| Crystal | Symmetry | System | Theory | Remark | Result | measured |
|---|---|---|---|---|---|---|
| YCO | C2/m, monoclinic | - | GGA-PBEsol | - | hole conductivity effective mass (directional harmonic mean) 2.293 m_e | - |
| FePd₂Zn | I4/mmm, tetragonal | spins up-up-down-down | rVV10 | - | net magnetization 0.00 μ_B/atom | - |
| Cs₂CdGeO₄ | I4̄, tetragonal | - | GGA-PBEsol | - | bulk modulus K 54 GPa | - |
| Eu3HgSTe3 | R3m | +2% biaxial strain in the (11-20) plane | GGA-PBEsol | - | average volume per atom 29.9 Å³ per atom | - |
| Ba₃SrFe₂Se₉ | P3m1, trigonal | at 3 GPa | HSE12s | not the ground state | net magnetization 0.01 μ_B/atom | - |
| GaS | R3̄m, rhombohedral | at 1 GPa | rev-vdW-DF2 | - | average volume per atom 21.2 Å³ per atom | GaS (P63/mmc) at ambient pressure: volume 21.57 Å³/atom (diffraction) |
| Al2Ru | P4/mmm | - | HSE06 | - | density of states within about 0.4 eV of the Fermi energy 0.288 states/eV per atom | - |
| ZrSe3 | Cmcm | -3% biaxial strain in the (010) plane, other dimensions held | r2SCAN+D3(BJ) | - | average nearest-neighbor distance 2.542 Å; smallest first-neighbour distance of zirconium 2.723 Å; maximum distance from Zr to its first-shell neighbors 2.813 Å | - |
| SnSe | I4/m, tetragonal | -0.8% biaxial strain in the (001) plane | r²SCAN | - | electron effective mass m* 0.47 m_e | - |
| In₂B₂P₃As | P3m1, trigonal | - | HSE06 | - | density of states within about 0.2 eV of the Fermi energy 0.211 states/eV per atom | - |
| Y₃Pt₄As₄ | Immm, orthorhombic | on the lattice of Y3Ni4As4 | r²SCAN | - | density of states within about 0.4 eV of the Fermi energy 0.349 states/eV per atom | - |
| Zr₃Nb₂Pt | Cmmm, orthorhombic | - | SevenNet-l3i5 (machine-learned potential) | - | formation enthalpy -0.26 eV/atom | - |
| InLiO₂ | P6₃/mmc, hexagonal | - | HSE06 | - | calculated lowest direct band-gap energy E_dir 3.404 eV | - |
| InAuSn | I4/mmm | - | MACE-MPA-0 (machine-learned potential) | - | Voigt–Reuss–Hill shear modulus 5.98 GPa; VRH Young's modulus 17.31 GPa; elastic constant C11 63.17 GPa; elastic constant C12 53.70 GPa; elastic constant C13 45.48 GPa; elastic constant C33 83.19 GPa | - |
| IrAl₈ | I4/mmm, tetragonal | at 20 GPa | mBEEF | - | average volume per atom 13.3 Å³ per atom | - |
| C₁₀H₁₀F₆IN₂P | C2/m, monoclinic | - | HSE06+D3(BJ) | - | calculated lowest direct band-gap energy E_dir 4.699 eV | - |
| MnW₅ | Cmmm, orthorhombic | spins alternating (010) planes | GGA-PBEsol | - | calculated density 18.03 g/cm³; average nearest-neighbor distance 2.652 Å | - |
| Fe7Ni2 | P-3m1 | +1.2% biaxial strain in the (0001) plane | GGA-PBEsol | - | lattice constant a 4.029 Å; unit cell dimension c 7.225 Å; calculated density 8.312 g/cm³; average nearest-neighbor distance 2.402 Å; smallest first-neighbour distance of nickel 2.406 Å; maximum distance from Ni to its first-shell neighbors 2.463 Å | - |
| SrNb₂O₆ | P3̄1m, trigonal | - | HSE06 | - | energy at which optical absorption first reaches 10 per micrometre 5.564 eV; reflectance at 589 nm 11.19 %; index of refraction at 589 nm 2.006; extinction coefficient at 589 nm 0.000; index of refraction at 193 nm 2.689; extinction coefficient at 193 nm 1.272 | - |
| NbSe₂ | I4₁/a, tetragonal | - | HSE06 | - | average volume per atom 23.4 Å³ per atom | NbSe2 (P-6m2): volume 22.24 Å³/atom (diffraction) |
| Cd4ZnHgS6 | P1 | - | SevenNet-0+D3(BJ) (machine-learned potential) | - | average volume per atom 24.4 Å³ per atom | - |
| Ni₂GaS₃ | Cm, monoclinic | Cm order | WC | - | calculated Eg 0.00 eV | - |
| CeFe₂Al₃ | P6/mmm, hexagonal | - | TM | doubtful | net magnetization 0.00 μ_B/atom | - |
| Ca3HfSnO7 | I4mm | - | WC | - | hole conductivity effective mass (directional harmonic mean) 1.262 m_e | - |
| Rb₂SnH₅F | I4mm, tetragonal | +0.75% uniaxial strain along [100] | HSE06+BSE | - | binding energy of the first direct exciton 0.922 eV | - |
| KNa₂YCl₆ | R3, rhombohedral | - | MN12-SX | - | calculated lowest direct band-gap energy E_dir 6.222 eV | - |
| CrB-type YGe | - | - | GGA-PBEsol | - | shear sound speed (polycrystalline) 3.114 km s⁻¹; θD from the mean sound velocity 366.1 K | - |
| Cd2SiGeP3Sb | P1 | on the lattice of Cd2SiGeP3As | r²SCAN | - | calculated Eg 1.00 eV | - |
| Sr₂TaNbN₂O₄ | P4cc, tetragonal | - | mTASK | - | electron effective mass m* 0.59 m_e | - |
| Mn₂B | I4/mcm, tetragonal | +3% biaxial strain in the (001) plane | r²SCAN | - | density of states within about 0.2 eV of the Fermi energy 0.770 states/eV per atom; strain energy 28.67 meV atom⁻¹; average of the two in-plane principal stresses (tension taken as positive) 17.90 GPa | - |
| CS₂ | Pnma, orthorhombic | - | HSE06+D3 | - | calculated density 1.413 g/cm³; average nearest-neighbor distance 1.542 Å; lattice constant a 8.970 Å; cell length b 6.871 Å; unit cell dimension c 5.806 Å; mean radius of the first coordination shell around the sulfur site 1.542 Å | CS2 (Cmce): density 1.554 g/cm³ |
| NbPtS3Se | P3m1 | - | r2SCAN+rVV10 | - | calculated Eg 0.00 eV | - |